Simulation summary

Pb2SnS2Se [Imm2, No. 44] | r²SCAN | calculated smallest direct gap 0.215 eV
ordered Ge0.25Si0.75 [Cmcm, No. 63], [001] axis strained uniaxially by +3% | r²SCAN | longest distance from Ge to its first shell of neighbours 2.421 Å | mean transverse strain -0.588 %
ordered W0.5Mo0.5S2, two-dimensional crystal, uniaxial strain ε_xx = +0.8%, x ∥ shortest lattice vector | HSE06@PBE | ionization energy 6.0 eV
CrMoN2 [P-3m1, No. 164], ordered P-3m1 structure with 62% unlike-atom pairs | MACE-MPA-0 (machine-learned potential) | shear modulus (Hill average) 175.6 GPa | Young's modulus (Hill average) 455.7 GPa | highest zone-centre vibration of the computed cell 649.7 cm⁻¹ | Poisson's ratio (Hill average) 0.298 | longitudinal speed of sound in a polycrystal 8.771 km/s | transverse speed of sound in a polycrystal 4.706 km/s
PbSeO3, sheet | GGA-PBEsol | electron affinity 2.2 eV
CaCu5-type LaCo5, (11-20) plane strained biaxially by +2.4% | GGA-PBEsol | volume 14 Å³/atom; vs measured: unstrained LaCo5 (P6/mmm): volume = 14.96 Å³/atom (diffraction)
hcp scandium | GGA-PBEsol | resistivity times mean free path, ρλ (along c) 5.114 10⁻¹⁶ Ω m²
Mg3Ti2O7 [Cmc21, No. 36] | GGA-PBEsol | longest distance from Ti to its first shell of neighbours 2.041 Å
CoFe3B4 [Pm] | GGA-PBE | density of states within about 0.2 eV of the Fermi level 0.695 states/eV per atom | spin polarisation near the Fermi level -71.73 % | largest spin moment on one atom 1.293 μB
YTaO4 (yttrium orthotantalate) [P-4m2, No. 115] | r²SCAN | hole mass (harmonic mean over directions) 1.415 m_e
HfTiTaN3 [P3m1, No. 156] | WC | density of states within about 0.2 eV of the Fermi level 0.375 states/eV per atom
Li3SiC2 [Imm2] | r²SCAN+D3(BJ) | calculated smallest direct gap 1.497 eV
Na2O [Pn-3m] | PET-OMat-S (machine-learned potential) | shear modulus (Hill average) 16.76 GPa | Young's modulus (Hill average) 41.41 GPa | elastic constant C11 35.48 GPa | elastic constant C12 21.33 GPa | elastic constant C44 29.48 GPa | Poisson's ratio (Hill average) 0.235
MnCoNi [P3m1, No. 156], (0001) plane strained biaxially by -1.5% | WC (remark: doubtful) | net magnetic moment 0.0 μB/atom
Pb2TiVO6 [P4/mmm] | SevenNet-l3i5 (machine-learned potential) (remark: without LO-TO splitting) | highest zone-center phonon frequency 632 cm-1
ordered GeS0.5Se0.5 [P4/mmm, No. 123] | PET-OMAD-S (machine-learned potential) | formation energy -0.2 eV/atom